crystal  space group  case  theory  theoretical E_g^dir [eV]  measured
cubic potassium tetrahydroborate  F-43m  +1% uniaxial strain parallel to [110]  r2SCAN  6.780  -
rhombohedral ordered Mg0.5Zn0.5O  R3m  under biaxial strain of -0.75% in the (10-10) plane  HSE06@PBE  3.460  Mg0.5Zn0.5O (alloy, P63mc): band gap = 4.5 eV (film)
6H-germanium carbide  -  initial space group P63mc, form 2  GFN1-xTB (tight binding)  3.018  -
monoclinic SnGeSb4Te8  Cm  +2% uniaxial strain parallel to [001]  r2SCAN  0.258  -
Ruddlesden-Popper barium orthoplumbate  -  -  HSE06@PBE  2.778  -
CsTlClBr  P4mm  -  LDA  2.474  -
hexagonal ordered W0.75Mo0.25S2  P-6m2  -  PBE+D3(BJ)  1.495  W0.75Mo0.25S2 (alloy, P63/mmc): optical gap = 1.9 eV (1 layer, reflectance contrast at room temperature)
monoclinic Pb3Se2Te  C2/c  under biaxial strain of -1.6% in the (100) plane  PBEsol  0.488  -
trigonal Al3P2As  P3m1  -  HSE06@PBE  3.229  -
monoclinic zirconium(IV) chloride  P2/c  shear strain of +3.6% between the [001] and [010] directions  HSE06  4.872  -
tetragonal TiSrBaO4  I4mm  -  HSEsol  3.513  -
hexagonal ZnSnS2  P-6m2  fixed SnZnSe2 cell  LDA  0.886  -
cubic lithia  Pn-3m  -  PBE+D4  3.231  -
OsPAs  Pmn21  at 6 GPa  PBE  1.067  -
B1 rubidium chloride  -  under 1 GPa  PBE0  7.175  RbCl (rocksalt, Fm-3m) at ambient pressure: band gap = 8.2 eV (80 K, direct, Γ15(3/2)-Γ1 interband threshold, optical absorption)
cubic TiHfMgBaO6  F-43m  -  HSE06  2.866  -
monoclinic Sn5CdO6  Cm  -0.75% uniaxial strain parallel to [100]  LDA  1.212  -
β-magnesium arsenide  -  under biaxial strain of -2% in the (10-10) plane  PBEsol  0.903  unstrained Mg3As2 (cubic, Ia-3): band gap = 2.6 eV
tetragonal MgNaAs  P4/nmm  -  HSE06@PBE  1.643  -
GaAlSeS  P3m1  -  PBE+D3(BJ)  1.679  -
rhombohedral TlScSe2  R-3m  -1.2% uniaxial strain parallel to [0001]  PBE  0.855  -
orthorhombic ordered Mg0.25Zn0.75O  Pmm2  under biaxial strain of -2% in the (001) plane  HSE06@PBE  2.999  Mg0.25Zn0.75O (alloy, wurtzite, P63mc): band gap = 3.8 eV (film, 300 K, optical absorption)
tetragonal NbTaNa2O6  P4/mmm  -  PBE  2.050  -
tetragonal magnesium niobate  P-42_1m  +1.5% uniaxial strain parallel to [110]  HSE06@PBE  4.548  unstrained MgNb2O6 (Pbcn): optical gap = 4.2 eV (single crystal, 15 K, optical absorption edge)
cubic TiZrBa2O6  Fm-3m  -  PBE  2.270  -
wurtzite tin carbide  -  -  PBE0@PBE  2.127  -
rhombohedral AgNCO  R3m  fixed NaNCO cell  GLLB-SC  3.703  -
rhombohedral GeSnSTe  R3m  -  PBE0@PBE  1.103  -
cubic ordered Sn0.375Si0.625  P-43m  -  B3LYP  1.807  -
cubic GeSnO3  Pm-3m  -  HSE06  3.537  -
CsCl-type cesium iodide  -  under 4.5 GPa  LDA  4.444  CsI (Pm-3m) at ambient pressure: band gap = 6.2 eV
cubic hafnium orthosilicate  F-43m  -  GW (G0W0 from PBE)  7.052  -